First-principles data

crystal	space group	system	method	remark	result	experiment
LuTaO$_4$ (lutetium tantalum oxide)	#115	-	GGA-PBE	without LO-TO splitting	maximum zone-center phonon frequency (no LO-TO splitting) 638 cm⁻¹	-
BC2N	P2221	-	GGA-PBEsol	-	min. optical phonon freq. at Γ (imag. as negative) 687.0 cm⁻¹; average high-frequency dielectric constant 5.668	-
MnFeB$_2$ (manganese iron boride)	#11	(001) biaxial strain, ε = +0.5%	GGA-PBE	-	magnetic moment 0.80 μB per atom	unstrained MnFeB2 (alloy, Pnma): saturation moment per atom = 0.6816 μB (magnetometry)
NaFeO$_2$ (sodium iron oxide)	#166	magnetic moments reversed on every other (10-11) plane	LDA	-	magnetic moment 0.00 μB per atom	-
Ta-Mo compound TaMo	#65	-	r²SCAN	-	electronic density of states near the Fermi level (within about 0.2 eV) 0.714 states/eV per atom; average electron speed at the Fermi level 6.529 10⁵ m/s	-
Ga$_3$AlIn$_2$N$_6$ (gallium aluminum indium nitride)	#157	-	PBE0	-	calculated E$_g$^dir 3.124 eV	-
InGaN2	P-4m2	-	PET-OMat-S (machine-learned potential)	-	elastic stiffness constant C$_{44}$ 104.1 GPa	-
Ta$_3$Si$_5$Ge$_8$	#25	-	PET-MAD-S 1.6 (machine-learned potential)	-	heat of formation 0.46 eV atom⁻¹	-
InYN$_2$ (indium yttrium nitride)	#160	-	HSE	-	calculated band gap 1.63 eV	-
Al$_2$PAs	#156	-4.5% (11-20) biaxial strain, out-of-plane dimension fixed	PBE+D3	-	directional harmonic mean hole mass ⟨1/m$_h$*⟩⁻¹ 0.398 m_e; energy relative to the unstrained structure 55.66 meV/atom; average in-plane stress (σ$_{xx}$ + σ$_{yy}$)/2 (tensile > 0) -9.764 GPa	-
GeSb$_2$Te$_4$	-	free-standing 2D crystal	r²SCAN	doubtful	valence band maximum below the vacuum level 5.16 eV	-
Ni$_6$InAs (nickel indium arsenide)	#123	(100) biaxial strain, ε = +1.2%	GGA-PBE	-	energy relative to the unstrained structure 1.837 meV/atom; average in-plane stress (σ$_{xx}$ + σ$_{yy}$)/2 (tensile > 0) 2.056 GPa	-
W-Mo-Ag-Al compound WMoAgAl$_5$	#123	+3.6% (100) biaxial strain, out-of-plane dimension fixed	optB88-vdW	-	calculated band gap 0.00 eV	-
Li$_2$NbAsO$_6$	#148	lattice fixed to that of Li$_2$NbSbO$_6$	GGA-PBE	-	mean distance to the closest neighbouring atom 1.954 Å; mean As-site bond distance (CN = 6) 1.905 Å	-
GaSb	-	sheet	LDA	doubtful	work function φ 5.24 eV	-
MnIr2NiAl4	Cmmm	-	SevenNet-l3i5 (machine-learned potential)	-	heat of formation -0.72 eV atom⁻¹	-
Hf$_2$ZrSiO$_8$	#65	lattice fixed to that of Hf$_2$ZrTiO$_8$	LAK	-	conduction-band effective mass 1.05 m_e	-
B2 WMo	Pm-3m	-	GGA-PBEsol	-	electronic density of states near the Fermi level (within about 0.2 eV) 0.536 states/eV per atom	-
Sr$_2$HfSnO$_6$ (strontium hafnium tin oxide)	#87	under an applied pressure of 6 GPa	PET-OMat-S (machine-learned potential)	-	atomic volume 13.3 Å³ per atom	-
AlSe (aluminum selenide)	#12	-	rev-vdW-DF2	-	calculated E$_g$^dir 2.134 eV	-
zinc-blende InAs	F-43m	-0.8% biaxial strain in the (001) plane	LDA	without LO-TO splitting	maximum zone-center phonon frequency (no LO-TO splitting) 217 cm⁻¹	unstrained InAs (F-43m): highest zone-centre phonon = 221.8 cm⁻¹ (polycrystal, 295 K, micro-Raman)
B1 HfN	-	-	r²SCAN	-	atomic volume 11.5 Å³ per atom	volume = 11.53 Å³/atom (diffraction)
HfZrNb2O8	Pmm2	+2.25% biaxial strain in the (001) plane, other dimensions held	GGA-PBE	-	mean distance to the closest neighbouring atom 2.070 Å; minimum first-shell distance around Nb 2.056 Å; longest Nb–neighbour distance in the first coordination sphere 2.062 Å	-
Ga2Al4NAs5	P3m1	-	GGA-PBEsol	-	heat of formation -0.30 eV atom⁻¹	-